Computed values

* spinel ZnGa₂O₄: revPBE0 computed electronic band gap 5.1 eV
* TiSSe in P6₃mc, no. 186, on the lattice of SnSSe: HSE06+D3(BJ) computed electronic band gap 0.9 eV
* CaHgI₂ in R3̄m, no. 166, +4.5% biaxial strain in the (11-20) plane, other dimensions held: r2SCAN0 computed electronic band gap 5.3 eV
* Ca2LaInN in P4/mmm: HISS computed electronic band gap 0.0 eV
* Li₄IClBr₂ in I4̄, no. 82: LDA (VWN) computed electronic band gap 4.3 eV
* RhAsSe in P2₁3, no. 198: hybrid DFT (HSE06) computed electronic band gap 1.6 eV
* CdHgSe2 in Cm: evGW@r2SCAN computed electronic band gap 0.4 eV
* Sc₈Zr₂ZnHg in I4/mmm, no. 139, +1% uniaxial strain along [110]: HSE12s computed electronic band gap 0.0 eV
* K₂HfCl₂I₄ in C2/m, no. 12, -1.2% uniaxial strain along [001]: RS-DDH computed electronic band gap 4.0 eV
* Ba₄CoCuO₆ in C2/m, no. 12: PBEsol+DMFT computed electronic band gap 1.3 eV
* ordered Cd₀.₂₅Zn₀.₇₅Se in P3m1, no. 156, on the lattice of CdZn3S4: HISS+SOC computed electronic band gap 2.6 eV; vs expt.: Cd0.25Zn0.75Se (alloy, F-43m): band gap 2.46 eV (film, 15 K, photoluminescence)
* CsKScBiTe4 in P2/m: DD-r2SCANH computed electronic band gap 2.2 eV
* YGaAl₃N₅ in Imm2, no. 44: DFT-PBEsol computed electronic band gap 2.1 eV
* CsNaZn2P2 in P-3m1: hybrid DFT (HSE06) computed electronic band gap 1.3 eV
* LaBrI₂ in P2₁/m, no. 11: hybrid DFT (HSE06) computed electronic band gap 3.4 eV
* SrMgPdSn2 in F222: DFT-PBEsol computed electronic band gap 0.0 eV
* Hf3Te2 in I4/mmm, -0.75% biaxial strain in the (001) plane: r2SCAN+D3(BJ) computed electronic band gap 0.0 eV
* Bi₂O₂Se in I4/mmm, no. 139, at 7.5 GPa: hybrid DFT (HSE06) computed electronic band gap 1.3 eV
* ZrNbSi in Ima2, no. 46: HSE03+SOC computed electronic band gap 0.0 eV
* Hf₃Ga₅ in Pmmm, no. 47: vdW-DF3-opt1 computed electronic band gap 0.0 eV
* Al₂Se₃ in Imm2, no. 44: DFT-PBEsol computed electronic band gap 1.4 eV; vs expt.: Al2Se3 (defect wurtzite, P63mc): band gap 3.1 eV (300 K)
* MnAlSi in I4/mmm, on the lattice of MnGaSi: MGGAC computed electronic band gap 0.0 eV
* HfSiO4 in I41/amd: mBJ computed electronic band gap 7.1 eV; vs expt.: HfSiO4 (amorphous): band gap 6.0 eV
* MgGa₂O₄ in Cmcm, no. 63: AM05 computed electronic band gap 2.9 eV